DFT results

1. (001)-oriented Li7Mo12S16 surface (P1, no. 1): RPBE adsorption energy of atomic oxygen at the GGA-RPBE level 0.64 eV, adsorption energy of atomic carbon at the GGA-RPBE level 3.62 eV, RPBE adsorption energy difference E_ads(C) − E_ads(O) 2.982 eV
2. (211)-oriented As2Ga4GeSe surface (I-42m, no. 121): r²SCAN+rVV10 specific surface energy 0.9 J/m^2
3. La15Ni20P20O10Cl (I4), no spin: DFT-r2SCAN enthalpy of formation -1.7 eV atom⁻¹
4. A15 Mo: r²SCAN+rVV10 atomic volume 16 Å³/atom; vs measured: Mo (Im-3m): volume = 15.57 Å³/atom (diffraction)
5. CaSm2FeS5 (I4/mcm): DFT-r2SCAN atomic volume 22 Å³/atom
6. C2Ta2V (R-3m, no. 166), S in dilute solid solution: DFT-r2SCAN C-site substitutional solution enthalpy of S 0.69 eV, E_sol(S_C) at the solubility limit 2.80 eV, change in supercell volume on replacing one carbon atom with sulfur 8.9 Å3
7. eta-N3Ta2, element: N: DFT-r2SCAN mean N 1s core-level shift due to screening 0.06 eV
8. Ag4SiO4 (P42/n): DFT-HSE06 calculated minimum direct energy gap 2.41 eV
9. La2O5Si (P21/c, no. 14): r²SCAN+U ΔSCF, scaled to measurement est. first 4f-to-5d transition energy of Ce(III) in absorption 3.45 eV
10. BO7PZn3 (Pna21, no. 33), F(O) defect: the study of a defect in HSE06 (on r²SCAN's structures) defect acceptor charge transition level (CTL) relative to EV from the HSE06 hybrid functional 4.06 eV, HSE06 depth of the defect's deepest level from the nearer band edge 1.11 eV, EC − ED of the dopant (HSE06) 1.11 eV
11. (101)-oriented B2Ir5Sc2Ti surface (P4/mbm, no. 127): DFT-r2SCAN work function Φ 3.6 eV
12. La4Ga2O (I4/mmm): r²SCAN+rVV10 shear modulus 25 GPa, E-modulus 65 GPa
13. ordered Sn0.75Ge0.25O2 (Immm, no. 71): evGW0 from r²SCAN minimum vertical QP gap in eigenvalue-only self-consistent GW with fixed W (evGW0) 3.61 eV
14. AsTeTi (Immm, no. 71): DFT-r2SCAN bulk elastic modulus 87 GPa
15. CuPt-ordered In0.5Ga0.5P, carriers: electrons: HSE06 with spin-orbit coupling where it matters, at 300 K m*_DOS,e (HSE06) 0.12 m_0
16. double perovskite O6Sr2TaY: DFT-HSE06 calculated minimum direct energy gap 5.53 eV, calculated band-gap energy (incl. SOC) 5.46 eV; vs measured: band gap = 4.7 eV (powder, diffuse reflectance)
17. Zr2As3Se (P4mm): r²SCAN+rVV10 magnetic moment per atom 0.0 Bohr magnetons per atom
18. AlCaSiZn2 (Imm2, no. 44): DFT-r2SCAN atomic volume 18 Å³/atom
19. Co2GdGe2 (I4/mmm, no. 139): DFT-r2SCAN largest atomic magnetic moment 7.13 μB, net magnetization 0.00 T, abs((N_↑ − N_↓)/(N_↑ + N_↓)) at EF 0.00 %, energetic preference for ferromagnetism over the lowest-lying alternative ordering -25 meV per magnetic atom
20. (001)-oriented BaCa3O8Pb2 surface (Pm, no. 6): DFT-r2SCAN specific surface energy 1.0 J/m^2
21. CaMoO3 (Pnma, no. 62): r²SCAN+U pressure coefficient of the highest zone-center phonon frequency 4.64 cm⁻¹ per GPa, Grüneisen constant of the highest-wavenumber vibration at the Brillouin zone centre 1.05, pressure slope dν/dP of the highest-wavenumber Raman band 4.64 cm⁻¹ per GPa, minimum Grüneisen parameter of zone-center modes above 50 cm⁻¹ 0.34, bulk modulus under hydrostatic pressure 177 GPa, maximum phonon frequency ω_max at the Gamma point (no NAC) 782 cm⁻¹
22. AlRu2O6 (P42/mnm), neutral O vacancy: r²SCAN with the RPA's correction RPA-corrected E_f(V_O) 3.16 eV
23. (10-10)-oriented GeY2 surface (P-62m, no. 189): DFT-r2SCAN specific surface energy 1.1 J/m^2
24. Al8SbP7 (F-43m): DFT-r2SCAN atomic volume 21 Å³/atom
25. Bi2PdZr6 (P-62m, no. 189): DFT-r2SCAN enthalpy of formation -0.5 eV atom⁻¹
26. Ge32RuSc15 (Cm, no. 8): DFT-r2SCAN enthalpy of formation -0.5 eV atom⁻¹
27. (100)-oriented B4CaS7 surface (Pmn21, no. 31): DFT-r2SCAN specific surface energy 0.5 J/m^2
28. Ni5ZnGa2 (Cmmm), (221) surface, no spin: DFT-r2SCAN work function Φ 4.9 eV
29. BiO6Sm3 (R-3, no. 148): DFT-HSE06 (remark: 4f levels left out) calculated Eg 3.8 eV
30. AsGe2P3Zn2 (C2, no. 5): DFT-r2SCAN density 4.49 g/cc, energy relative to competing phases 4 meV per atom, cohesive energy of the solid 3.24 eV atom⁻¹
31. (111)-oriented B2Ta2Ti surface (P4/mbm, no. 127): DFT-r2SCAN specific surface energy 3.3 J/m^2
32. AsBiS3 (Pnma, no. 62): r²SCAN+rVV10 enthalpy of formation -0.3 eV atom⁻¹